Simulation summary

| Crystal | Symmetry | System | Theory | Remark | Highest-frequency Γ mode without LO–TO splitting [cm⁻¹] | expt. |
|---|---|---|---|---|---|---|
| MoCo3 | I4/mmm | on the lattice of MoPt3 | SevenNet-0 (machine-learned potential) | without LO-TO splitting | 69 | - |
| Si4GeSn3 | P2, no. 3 | +1.2% uniaxial strain along [001] | DFT-PBEsol | without LO-TO splitting | 413 | - |
| Zn2CdS3 | Cc, no. 9 | at 2 GPa | DFT-r2SCAN | without LO-TO splitting | 342 | - |
| wurtzite GaN | P63mc | +3% biaxial strain in the (10-10) plane | PBE0 | without LO-TO splitting | 664 | unstrained GaN (P63mc): highest zone-centre phonon 692 cm⁻¹ (300 K, inelastic x-ray scattering) |